Computed values

Task: estimate the HSE03 result for a nanosheet of Hf<sub>2</sub>ZrSeS<sub>5</sub>.
Answer: calculated energy band gap 1.6 eV

Task: estimate the HSE06 hybrid DFT result for a nanosheet of HfS<sub>2</sub>.
Answer: calculated energy band gap 2.2 eV

Task: estimate the DFT (PBE) result for Ni<sub>2</sub>Ge<sub>3</sub>(10-10) (P-3m1) (3.5 Å thick layer).
Answer: calculated energy band gap 0.0 eV

Experiment gives SiC (F-43m) a band gap of 2.36 eV (3C, approximate).
Task: estimate the DFT-LDA result for zinc-blende SiC.
Answer: calculated energy band gap 1.4 eV

Task: estimate the HSE06 hybrid DFT result for LuNbO<sub>4</sub> (P2/c).
Answer: calculated energy band gap 4.9 eV

In experiments on CdZn3O4 (alloy, P63mc), the band gap is 2.46 eV (film, near-band-edge luminescence).
Task: estimate the DFT (PBEsol) result for CdZn3O4 (Cm).
Answer: calculated energy band gap 0.3 eV

Task: estimate the DFT-LDA result for a nanosheet of InGaSSe (R3m) (layer count 2).
Answer: calculated energy band gap 1.2 eV

Task: estimate the DFT (PBE) result for Na<sub>3</sub>MnCAsO<sub>7</sub> (P2<sub>1</sub>/m).
Answer: calculated energy band gap 1.3 eV

Task: estimate the r²SCAN+rVV10 result for CoNiF<sub>4</sub> (Cmmm).
Answer: calculated energy band gap 0.0 eV

Task: estimate the HSEsol result for ScAlPAs(100) (Pmn2<sub>1</sub>) (8.2 Å thick layer) (remark: doubtful: the cells may differ in a second way, such as a distortion that only some of them made, so their differences needn't come from the stated change).
Answer: calculated energy band gap 1.3 eV

Q: What does LDA (VWN) give for WSTe (R3m)?
A: The calculated energy band gap is 0.5 eV.

Q: What does DFT (PBEsol) give for the (001) surface of CsGaS2-mC16 (C2/c) (5.5 Å film)?
A: The calculated energy band gap is 3.1 eV.

Q: What does DFT (PBE) give for monoclinic Sn2Ge6TeSSe6 (Cm, no. 8)?
A: The calculated energy band gap is 0.7 eV.

In the lab, bulk V (Im-3m) shows a band gap of 0 eV (a metal, no gap).
Q: What does vdW-DF-C09 give for body-centered cubic V(110) (8.4 Å thick layer)?
A: The calculated energy band gap is 0.0 eV.

Q: What does HSE06@PBE give for CaHfO<sub>2</sub>F<sub>2</sub> (R3m)?
A: The calculated energy band gap is 6.5 eV.

Experiment gives SiO2 (P3221) a band gap of 9.0 eV (quartz, approximate).
Task: estimate the DFT (PBEsol) result for low quartz (SiO<sub>2</sub>).
Answer: calculated energy band gap 5.7 eV

Task: estimate the DFT (PBEsol) result for CuAl<sub>3</sub>(111) (Pm-3m) (11.4 Å thick layer).
Answer: calculated energy band gap 0.0 eV

Q: What does DFT-LDA give for Cd<sub>2</sub>ZnSSe<sub>2</sub>(100) (I-4m2) (6.3 Å thick layer)?
A: The calculated energy band gap is 1.5 eV.

Task: estimate the HSE06 hybrid DFT result for LiAlO<sub>2</sub>(001) (P4<sub>1</sub>2<sub>1</sub>2) (7.8 Å thick layer).
Answer: calculated energy band gap 5.4 eV

In experiments on bulk CaSb2O6 (P-31m), the band gap is 5.0 eV (powder, optical).
Task: estimate the PBE+D3 result for PbSb2O6-type CaSb<sub>2</sub>O<sub>6</sub>(11-20) (7.9 Å thick layer).
Answer: calculated energy band gap 1.7 eV

As measured, bulk MgSe (zinc blende, F-43m) has a band gap of 4.05 eV (300 K).
Task: estimate the DFT (PBEsol) result for B4 MgSe(10-10) (3.7 Å thick layer).
Answer: calculated energy band gap 3.1 eV

Experiment gives bulk MgB2 (P6/mmm) a band gap of 0 eV (a metal, no gap).
Q: What does vdW-DF-cx give for the (11-20) surface of AlB2-type MgB2 (P6/mmm) (10.6 Å film)?
A: The calculated energy band gap is 0.0 eV.

Task: estimate the DFT (PBE) result for In<sub>6</sub>SbAs<sub>2</sub>P<sub>3</sub>(10-10) (P31m) (13.0 Å thick layer).
Answer: calculated energy band gap 0.7 eV

Experiment gives bulk Cs2SnCl6 (cubic vacancy-ordered perovskite, Fm-3m) an optical gap of 4.4 eV (powder, optical absorption).
Task: estimate the r2SCAN meta-GGA result for vacancy-ordered double perovskite Cs<sub>2</sub>SnCl<sub>6</sub>(111) (17.9 Å thick layer).
Answer: calculated energy band gap 3.3 eV

Task: estimate the HSE03 result for Sn<sub>2</sub>GeSiO<sub>8</sub> (C2/m).
Answer: calculated energy band gap 2.7 eV

In experiments on Ba2ScTaO6 (Fm-3m), the band gap is 4.66 eV (powder, diffuse reflectance).
Q: What does HSEsol give for Ba<sub>2</sub>ScTaO<sub>6</sub> (P4/mmm)?
A: The calculated energy band gap is 2.4 eV.

Task: estimate the DFT (PBE) result for BaSnHfZrO6 (Fmm2).
Answer: calculated energy band gap 3.2 eV

As measured, bulk HfO2 (monoclinic, P21/c) has a band gap of 5.7 eV.
Q: What does HSE06@PBE give for monoclinic HfO<sub>2</sub>(001) (P2<sub>1</sub>/c) (10.5 Å thick layer)?
A: The calculated energy band gap is 6.1 eV.

As measured, bulk NiSi (Pnma) has a band gap of 0 eV (a metal, no gap).
Q: What does r2SCAN meta-GGA give for NiSi(010) (Pmmn) (9.8 Å thick layer)?
A: The calculated energy band gap is 0.0 eV.

Task: estimate the r²SCAN+rVV10 result for Ga<sub>3</sub>As<sub>2</sub>N (Cmc2<sub>1</sub>).
Answer: calculated energy band gap 1.1 eV

Experimentally, bulk FeSe2 (Pnnm) has a band gap of 0.9 eV.
Q: What does HSEsol give for the (010) surface of marcasite-type FeSe2 (Pnnm) (8.7 Å film) (remark: doubtful)?
A: The calculated energy band gap is 0.7 eV.

Task: estimate the DFT (PBE) result for a film with its surfaces parallel to the (110) planes of ScRu (approx. thickness 9 Å, Zr instead of the outermost Sc).
Answer: calculated energy band gap 0.0 eV